Simulation summary

Crystal & Symmetry & System & Method & Remark & Result & expt. \\
\hline
TaNi$_{2}$Si$_{2}$ & #139 & - & r2SCAN meta-GGA & - & resistivity at 300 K 25 μΩ cm & - \\
Cu$_{2}$FeBr$_{4}$ & #121 & - & r2SCAN+rVV10 & - & magnetic moment 0.0 μB/atom & - \\
CsRb$_{2}$NbSe$_{3}$Te & #8 & +2% uniaxial strain along [010] & DFT-LDA & - & volume 36 Å³/atom & - \\
HgIn$_{4}$As$_{4}$O & #160 & - & SevenNet-l3i5+D3(BJ) (machine-learned potential) & - & volume 26 Å³/atom & - \\
Rb$_{3}$TeF & #221 & - & HSE06 hybrid DFT & - & calculated smallest direct gap 2.973 eV & - \\
γ-CsPbI$_{3}$ & #62 & +1% biaxial strain in the (001) plane & GGA-PBEsol & - & volume 44 Å³/atom & unstrained CsPbI3 (Pnma): volume = 44.51 Å³/atom (295 K, diffraction) \\
NaIF6 & R-3 & - & PET-MAD-S 1.6+D3(BJ) (machine-learned potential) & - & lowest optical phonon at the zone centre (negative if imaginary) 55.02 cm⁻¹ & - \\
Mg$_{6}$NPBi$_{2}$ & #225 & - & r2SCAN+rVV10 & - & formation energy -0.6 eV/atom & - \\
Rb$_{2}$TeBrCl$_{5}$ & #8 & - & DD-RSH-CAM+SOC & - & calculated band gap 4.2 eV & - \\
CrRu$_{2}$Ga & #225 & - & r2SCAN meta-GGA & - & density 10.16 g/cm³; mean distance to the nearest neighbour 2.581 Å; lattice constant a 5.960 Å; mean distance from the Cr site to its 8 nearest neighbours 2.581 Å & - \\
Sn7C & Pmm2 & - & SCAN & - & calculated band gap 0.0 eV & - \\
Ga2InSb2 & P-3m1 & - & r2SCAN+SOC & - & density of states within about 0.2 eV of the Fermi level 0.380 states/eV per atom & - \\
Fr$_{2}$YInI$_{6}$ & #225 & - & DD-RSH-CAM & - & calculated smallest direct gap 3.958 eV & - \\
NaBO$_{2}$ & #36 & +3% uniaxial strain along [010], other dimensions held & HSE06 hybrid DFT & - & lowest optical phonon at the zone centre (negative if imaginary) 79.40 cm⁻¹ & - \\
Ga$_{6}$N$_{2}$P$_{2}$SbAs & #1 & - & MACE-MPA-0 (machine-learned potential) & - & elastic Debye temperature 318.5 K & - \\
BSe & R-3m & - & PBEsol on HSE06 bands + SOC & doubtful & hole mobility at 300 K (along c) 566.3 cm²/(V s) & - \\
Sc$_{3}$IrGaAl$_{2}$Ge$_{2}$ & #38 & - & HSE06 hybrid DFT & - & calculated band gap 0.0 eV & - \\
BaCo2GeP & I4mm & - & OFR2 & - & density of states within about 0.2 eV of the Fermi level 0.523 states/eV per atom & - \\
MoP2 & C2/m & - & HSE06 hybrid DFT & - & density of states within about 0.2 eV of the Fermi level 0.122 states/eV per atom; shear modulus (Hill average) 137.0 GPa; Young's modulus (Hill average) 335.9 GPa; Poisson's ratio (Hill average) 0.226; longitudinal speed of sound in a polycrystal 7.948 km/s; transverse speed of sound in a polycrystal 4.731 km/s & - \\
Rb$_{2}$AuBr & #166 & - & SG4 & - & formation energy -0.9 eV/atom & - \\
Hf$_{2}$TaV$_{3}$N$_{6}$ & #155 & on the lattice of Hf2TaNb3N6 & AM05 & - & density of states within about 0.4 eV of the Fermi level 0.498 states/eV per atom & - \\
Mg$_{4}$PdSn & #97 & on the lattice of Mg4PdAl & r2SCAN meta-GGA & - & lowest optical phonon at the zone centre (negative if imaginary) 87.14 cm⁻¹ & - \\
CsIrS2 & R3m & - & GGA-PBEsol & - & formation energy -0.7 eV/atom & - \\
chalcopyrite CuInS$_{2}$ & - & -3% biaxial strain in the (100) plane, other dimensions held & WC & - & energy relative to the unstrained cell 21.49 meV/atom; mean in-plane stress, positive in tension -5.658 GPa & - \\